DFT results

r2SCAN run on Na2S3Zr (space group C2/m) finished: electronic contribution to the dielectric constant from r2SCAN = 5.52
r2SCAN run on GaO6Y3 (space group Cmc21) finished: electronic contribution to the dielectric constant from r2SCAN = 3.84
r2SCAN run on Sr7W4O19 (space group C2/m) finished: electronic contribution to the dielectric constant from r2SCAN = 4.27
r2SCAN run on DyNbO4 (space group I41/amd) finished: electronic contribution to the dielectric constant from r2SCAN = 3.79
r2SCAN run on Ca2Ge3O8 (space group C2/m) finished: electronic contribution to the dielectric constant from r2SCAN = 3.40
r2SCAN run on La3ScSe6 (space group R-3) finished: electronic contribution to the dielectric constant from r2SCAN = 6.43
r2SCAN run on AlLa3O6 (space group Cmc21) finished: electronic contribution to the dielectric constant from r2SCAN = 3.89
r2SCAN run on Ba2GaInO5 (space group Imma) finished: electronic contribution to the dielectric constant from r2SCAN = 3.96
r2SCAN run on sulvanite Cu3NbTe4 (space group P-43m) finished: electronic contribution to the dielectric constant from r2SCAN = 9.40
r2SCAN run on NbO6SbTi (space group P-1) finished: electronic contribution to the dielectric constant from r2SCAN = 5.88
r2SCAN run on O24Tm5Y11 (space group P1) finished: electronic contribution to the dielectric constant from r2SCAN = 3.74
r2SCAN run on Sr2ScGaO5 (space group Ima2) finished: electronic contribution to the dielectric constant from r2SCAN = 3.65
r2SCAN run on Hg2MgSe3 (space group Imm2) finished: electronic contribution to the dielectric constant from r2SCAN = 8.19
r2SCAN run on Cd2HgS3 (space group Cc) finished: electronic contribution to the dielectric constant from r2SCAN = 6.58
r2SCAN run on CuGaMg2S4 (space group I-42m) finished: electronic contribution to the dielectric constant from r2SCAN = 5.23
r2SCAN run on chalcopyrite-type P2SnZn finished: electronic contribution to the dielectric constant from r2SCAN = 10.52 [lab value: electronic permittivity 8.08 (chalcopyrite, 300 K)]
r2SCAN run on Bi8La10O27 (space group P1) finished: electronic contribution to the dielectric constant from r2SCAN = 4.53
r2SCAN run on hexagonal CdSe finished: electronic contribution to the dielectric constant from r2SCAN = 6.40 [lab value: electronic permittivity 6.1 (wurtzite, directional average)]
r2SCAN run on AlGa2N3 (space group Cmc21) finished: electronic contribution to the dielectric constant from r2SCAN = 4.95
r2SCAN run on AgInS4Zn2 (space group I-42m) finished: electronic contribution to the dielectric constant from r2SCAN = 5.99
r2SCAN run on AsO5Ta (space group Pnma) finished: electronic contribution to the dielectric constant from r2SCAN = 3.54
r2SCAN run on ordered Hf0.5Ti0.5O2 (space group P21212) finished: electronic contribution to the dielectric constant from r2SCAN = 5.52
r2SCAN run on Ho2MgTiO6 (space group P21/c) finished: electronic contribution to the dielectric constant from r2SCAN = 4.46
r2SCAN run on stannite Cu2S4SnZn finished: electronic contribution to the dielectric constant from r2SCAN = 9.40 [lab value: Cu2S4SnZn (I-4): electronic permittivity 7 (room-temperature ellipsometry)]
r2SCAN run on MgO5Zr2 (space group Cmcm) finished: electronic contribution to the dielectric constant from r2SCAN = 3.72
r2SCAN run on chalcopyrite As2GeMg finished: electronic contribution to the dielectric constant from r2SCAN = 9.93
r2SCAN run on mullite-type Al5BO9 finished: electronic contribution to the dielectric constant from r2SCAN = 2.58
r2SCAN run on CuGaSnSe4 (space group I-4) finished: electronic contribution to the dielectric constant from r2SCAN = 9.01
r2SCAN run on O6Si2Zr (space group C2/c) finished: electronic contribution to the dielectric constant from r2SCAN = 2.99
r2SCAN run on CaS2Se2Y2 (space group Pnma) finished: electronic contribution to the dielectric constant from r2SCAN = 6.04
r2SCAN run on N6Sr (space group Fddd) finished: electronic contribution to the dielectric constant from r2SCAN = 2.84
r2SCAN run on As3Ga5S3 (space group Pmm2) finished: electronic contribution to the dielectric constant from r2SCAN = 7.90